Computed values

Compound; Space group; System; experimental value; Theory; Result
PdNiGe₂; Pmn2₁; +2.25% biaxial strain parallel to (001), zero out-of-plane strain; -; SevenNet-l3i5 (machine-learned potential); "energy relative to the unstrained structure 13.39 meV atom⁻¹; mean in-plane stress σ_∥ (positive = tensile) 5.936 GPa"
GeSb₂S₄; R3m; under uniaxial strain of +1% in the [0001] direction; -; r2SCAN+rVV10; "energy relative to the unstrained structure 0.189 meV atom⁻¹; longitudinal stress in uniaxial tension (+) or compression (−) 0.261 GPa"
ScGaO3; I4/mcm; -; -; PBEsol; formation energy from the elements -2.49 eV per atom
NiAs-type chromium(II) telluride; -; nonmagnetic calculation; -; r2SCAN; "near-Fermi-level density of states (DOS, window half-width ≈ 0.4 eV) 0.997 states/eV per atom; ΔE vs. ferromagnetic start 1439 meV per Cr atom"
Cs₂Cu₃MnO₄; Ibam; -; -; PBE+U; "a 5.388 Å; unit-cell parameter b 10.75 Å; c-axis lattice parameter 12.06 Å"
W₂MoSi₆; C2/m; -; -; PET-MAD-S 1.6 (machine-learned potential); lowest q = 0 optical phonon frequency ν_opt (minus sign if imaginary) 128.4 cm⁻¹
rock-salt potassium fluoride; -; -; bulk modulus 30.5 GPa (NaCl structure, 298 K, adiabatic); PBE; bulk modulus K 30 GPa
ZrGe₂SiO₈; Immm; -; -; SevenNet-l3i5+D3(BJ) (machine-learned potential); mean atomic volume 10.0 Å^3/atom
Fe₂VF₉; P3̄m1; -; -; PBE+U; "a 5.530 Å; c-axis lattice parameter 6.770 Å"
Sc₃GaAlN₅; Cm; -; -; LDA; directionally averaged hole effective mass (harmonic mean) 0.468 m_0
dhcp aluminium; -; -; "Al (Fm-3m): Young's modulus 69 GPa (wire); Al (fcc, Fm-3m): shear modulus 26 GPa"; EAM (force field); "Voigt–Reuss–Hill shear modulus 25.16 GPa; polycrystalline Young's modulus (Hill) 67.61 GPa; elastic stiffness constant C11 119.3 GPa; elastic stiffness constant C12 58.50 GPa; elastic stiffness constant C13 51.52 GPa; elastic stiffness constant C33 93.07 GPa"
B₂AsSb; R3m; -; -; PBEsol; "ρ 5.738 g/cm^3; mean nearest-neighbor separation 2.116 Å; a 3.546 Å; c-axis lattice parameter 17.41 Å; B-site bond length averaged over the 4 nearest neighbours 2.174 Å"
aluminium orthophosphate; I4̄; -; -; PBEsol; directionally averaged hole effective mass (harmonic mean) 4.200 m_0
ZrNb₂N₃; I4/mmm; -; -; PBEsol; mean atomic volume 10.9 Å^3/atom
HfSi₅N₈; I4̄; -; -; MACE-MPA-0 (machine-learned potential); lowest q = 0 optical phonon frequency ν_opt (minus sign if imaginary) 45.49 cm⁻¹
wurtzite AlSb; P63mc; -; AlSb (F-43m): volume 28.86 Å³/atom (diffraction); r2SCAN; mean atomic volume 29.4 Å^3/atom